Simulation summary

| compound | symmetry | case | functional | volume [Å³/atom] | measured |
|---|---|---|---|---|---|
| Mo2 Nb1 Ta1 | P2/m, No. 10 | - | PET-OMAD-S (machine-learned potential) | 16.3 | - |
| beta-Si3N4 | P6_3/m, No. 176 | at 2.5 GPa | GGA-PBEsol | 10.4 | Si3N4 (P63/m) at ambient pressure: volume = 10.39 Å³/atom (150 K, diffraction) |
| 2H-InAs | - | - | GGA-PBE | 29.6 | InAs (F-43m): volume = 27.79 Å³/atom (diffraction) |
| IrAl2 | P4/mmm | +2% biaxial strain in the (001) plane | MACE-MPA-0 (machine-learned potential) | 17.6 | - |
| Ba1 O2 Zr1 | R3m, No. 160 | - | SevenNet-0 (machine-learned potential) | 21.0 | - |
| Cd4S3Se | P3m1 | at 3 GPa | Stillinger-Weber (force field) | 24.3 | - |
| half-Heusler YNiBi | - | +1.5% biaxial strain in the (001) plane | r2SCAN+rVV10 | 22.6 | - |
| Mo2 Nb1 S8 W1 | Imm2, No. 44 | +1% biaxial strain in the (010) plane | r2SCAN+D3(BJ) | 18.5 | - |